Computed values

formula, symmetry, system, lab value, method, remark, calculated minimum vertical band gap [eV]
MgZnSe2, "P3m1, No. 156", +1.6% isotropic strain within the (0001) plane, -, GW (G0W0@PBEsol), -, 2.671
Pb2ZrTiO6, P4/mmm, started as P4/mmm, -, PBEsol0, "doubtful: the step to a band edge, which was taken from another method's bands, may not hold here", 4.312
Ga2PAs, "P-4m2, No. 115", shear strain of +1.5% between the [110] and [001] directions, "GaP0.5As0.5 (alloy, F-43m): smallest direct gap 2.04 eV (polycrystal, 1e+17 carriers per cm³, 300 K, electroreflectance)", DFT (PBE), -, 0.763
InGaAl2Se6, R3, -, -, DFT (PBE), doubtful: the gap is so narrow that the bands may be crossed or inverted, 0.249
HfTiO4, "Pmmm, No. 47", shear strain of +4.5% between the [001] and [100] directions, -, PBE0, -, 4.116
TiPb2S6, "P-3m1, No. 164", -, -, B3LYP, "doubtful: the step to a band edge, which was taken from another method's bands, may not hold here", 1.448
SiSn, "C2/c, No. 15", -1% isotropic strain within the (001) plane, -, hybrid DFT (HSE06), -, 1.124
CdSnO3, "R32, No. 155", "+2.25% [1-100] uniaxial strain, lateral dimensions fixed", unstrained CdSnO3 (Pnma): optical gap 3.0 eV (at an unstated temperature), HSE06@PBE, -, 2.014